HSE06 predicts that LiNbO3-type ZnSnO3 (space group R3c) has an effective mass of electrons of 0.23 mₑ.
PBEsol gives the TaNb2WC4 (11-20) surface (space group R3m) (7.8 Å slab) a work function φ of 4.16 eV.
PET-OMAD-S (machine-learned potential) predicts that the Au2SnSb (11-20) surface (space group R-3m) (6.1 Å slab) has a surface energy of 0.64 J/m^2.
PBEsol gives the GaAlPSb (010) surface (space group Cm) (4.1 Å slab) a conduction band minimum below the vacuum level of 3.83 eV.
HSE06 predicts that the RhIr2Te6 (100) surface (space group C2/m) (10.0 Å slab) has a work function φ of 4.91 eV.
r2SCAN predicts that the Cs2SnBr4I2 (100) surface (space group I4/mmm) (11.9 Å slab) has an ionization potential (IP) of 6.56 eV.
r2SCAN gives a neutral Vac_Ni center in WRu2Ni (space group P4/mmm) (supercell size: 32 atoms) a mean outward relaxation of the nearest neighbours around the defect of -0.016 Å and a maximum atomic displacement in the host lattice of 0.036 Å.
SevenNet-l3i5 (machine-learned potential) gives Ba2La6Te5S3 (space group Imm2) a V/N of 33.2 Å³ per atom.
LDA gives the Sc5ZrSb6 (010) surface (space group C2/m) (18.4 Å slab) (remark: doubtful: it includes the strain energy of another functional's geometry) a surface energy of 1.28 J/m^2.
WC gives a B_Ge center in TiGeO4 (space group I41md) (1/8 substitution) a calculated largest Eg near the Fermi energy of 1.442 eV and a calculated highest occupied to lowest unoccupied eigenvalue gap of 0.000 eV.
MACE-MPA-0 (machine-learned potential) gives MnB2TiO6 (space group R-3) a bulk modulus K of 140 GPa.
HSE06 gives Ge2Si3C3 (space group Pm) a DOS near EF (about ±0.4 eV) of 0.134 states/eV per atom.
HSE06 gives an Ag_Ti center in TiO2-II (25% Ag doping) a calculated largest Eg near the Fermi energy of 1.774 eV, a calculated highest occupied to lowest unoccupied eigenvalue gap of 0.624 eV, a total spin moment per cell of 0.998 μ_B and a largest atomic spin magnetic moment of 0.317 μ_B. Experimentally, TiO2 (Pbcn) has a band gap of 3.18 eV (powder, nanostructure, valence-loss EELS and UV-VIS diffuse reflectance).
vdW-DF-cx predicts that the SrRuPb2O6 (001) surface (space group P21/c) (8.3 Å slab) has a DOS near EF (about ±0.2 eV) of 0.361 states/eV per atom, a spin polarization near the Fermi level of -12.84 % and a largest atomic spin magnetic moment of 0.328 μ_B.
BEEF-vdW gives the Ir2In5 (001) surface (space group C2/c) (11.4 Å slab) a DOS near EF (about ±0.2 eV) of 0.398 states/eV per atom.
r2SCAN gives the Cu3AsTe4 (110) surface (space group Pmn21) (10.9 Å slab) a work function φ of 5.27 eV.
HSE06 predicts that a Se_Te center (site 1 of 2) in Y8GaTe4S3 (space group R-3m) (1/8 substitution) has an energy of substitution of -0.74 eV.
PBEsol predicts that a neutral O vacancy in Ba2RuSnO6 (space group Fm-3m) (30-atom cell) has a DOS near EF (about ±0.4 eV) of 0.380 states/eV per atom, a spin polarization near the Fermi level of -66.61 %, a total spin moment per cell of 6.536 μ_B and a largest atomic spin magnetic moment of 1.306 μ_B.
PBEsol predicts that the Ca2CuAl3 (10-10) surface (space group P63/mmc) (4.8 Å slab) has a surface energy of 0.90 J/m^2.
mTASK gives Pb6STeSe4 (space group Cm) a calculated E_gap of 1.53 eV.
r2SCAN predicts that a neutral Au_Zr center in Heusler ZrAu2In (supercell size: 32 atoms) has a mean outward relaxation of the nearest neighbours around the defect of 0.041 Å and a maximum atomic displacement in the host lattice of 0.075 Å.
PBEsol gives Sr3SmRhO6 (space group R-3c) a unit cell dimension a of 9.726 Å and a unit-cell parameter c of 11.36 Å. As measured, it has a = 9.786, c = 11.481 Å (powder X-ray diffraction).
r2SCAN gives the CaCuO2 (001) surface (space group Cmcm) (3.8 Å slab) an ionization potential (IP) of 4.61 eV.
PBEsol predicts that a neutral Vac_As center (site 2 of 2) in In3PAs2 (space group P21) (supercell size: 24 atoms) (remark: doubtful: the moment doesn't fit the electron count, so bands are partly filled on this k-mesh) has a total spin moment per cell of 0.632 μ_B and a largest atomic spin magnetic moment of 0.078 μ_B.
WC predicts that the NaO2Br (010) surface (space group P21/c) (5.7 Å slab) has a conduction band minimum below the vacuum level of 2.06 eV.
PET-OMat-S (machine-learned potential) predicts that Co2Ni8Zn (space group C2/m) has a formation energy from the elements of -0.04 eV/atom.
AM05 predicts that a Li_Ni center (site 1 of 2) in Ni3Au (space group I4/mmm) (16.7% Li doping) has a DOS near EF (about ±0.4 eV) of 1.383 states/eV per atom, a spin polarization near the Fermi level of -45.98 %, a total spin moment per cell of 2.131 μ_B and a largest atomic spin magnetic moment of 0.460 μ_B.
r2SCAN+SOC predicts that a Zr_Sr center in tetragonal SrSi2 (1/10 substitution) has a DOS near EF (about ±0.4 eV) of 0.280 states/eV per atom.
PET-OMat-S (machine-learned potential) predicts that CaY4Rh5 (space group P4/mmm) has a formation energy from the elements of -0.75 eV/atom.
r2SCAN gives Ni2VS4 (space group Imma) (remark: doubtful) a DOS near EF (about ±0.4 eV) of 0.412 states/eV per atom, a spin polarization near the Fermi level of 45.07 % and a largest atomic spin magnetic moment of 1.386 μ_B.
BLYP gives Heusler NbCo2Ga a DOS near EF (about ±0.2 eV) of 0.426 states/eV per atom, a Fermi-surface average of vF of 2.750 10⁵ m/s, a spin polarization near the Fermi level of 21.96 % and a largest atomic spin magnetic moment of 0.924 μ_B.
PET-MAD-S 1.6 (machine-learned potential) gives ZnGa2PoTe3 (space group Cm) a formation energy from the elements of -0.42 eV/atom.